DFT results

With GGA-PBEsol, we obtain for orthorhombic BCoNi(110) in Fmmm (film thickness 7.1 Å) a calculated band gap of 0.00 eV.
With vdW-DF2, we obtain for neutral Va_{Hf} (next to 2 C and 4 N) in tetragonal CHf3N3Zr in I4mm (32-atom supercell, referenced to the pure elements) (remark: doubtful: it includes the strain energy of another functional's geometry) a defect formation energy of 2.41 eV.
Calculations on CuAu-type NiPt with vdW-DF-cx yield a net moment of 0.52 μB per atom. Measurements on Ni0.5Pt0.5 (alloy, Fm-3m) find a saturation moment per atom of 0.22 μB (average moment per atom).
Calculations on a nanosheet of rhombohedral Cl6ScY in R3 (1L nanosheet) with HSE yield an ionization potential of 9.20 eV.
Calculations on Ag_{Cu} (site 1 of 3) in trigonal AuCuSn2 in P312 (doped with 11.1% silver) with r²SCAN+D3(BJ) yield a density of states within about 0.4 eV of the Fermi level of 0.330 states/eV per atom.
Calculations on orthorhombic palladium monosilicide(010) (film thickness 5.2 Å) with GGA-PBE yield a mean distance to the nearest neighbour of 2.407 Å, a distance between the film's outermost nuclei of 3.153 Å and a shortest distance between two atoms of 2.398 Å.
With GGA-PBE, we obtain for Au substituting for Pb in La2PbS4 in I-42d (1 in 4) a substitution energy of 2.74 eV.
With r²SCAN, we obtain for Mo_{Hf} in trigonal ordered Hf0.5Ti0.5TaNbC3 in P3m1 (sublattice concentration 1/4) a density of states within about 0.4 eV of the Fermi level of 0.311 states/eV per atom.
With DFT-LDA, we obtain for Al2SbBi in P-4m2 a lattice constant a of 4.381 Å and a lattice constant c of 6.177 Å.
Calculations on tetragonal Co2IrTa in P4/mmm with r²SCAN yield a density of states within about 0.4 eV of the Fermi level of 0.691 states/eV per atom.
Calculations on monoclinic HfO8Si3 in C2 with r²SCAN+rVV10 (remark: doubtful: it includes the strain energy of another functional's geometry) yield an energy of formation of -3.15 eV per atom.
Calculations on trigonal Al3CuPt(11-20) in P3m1 (film thickness 6.4 Å) with GGA-PBE yield a calculated band gap of 0.00 eV.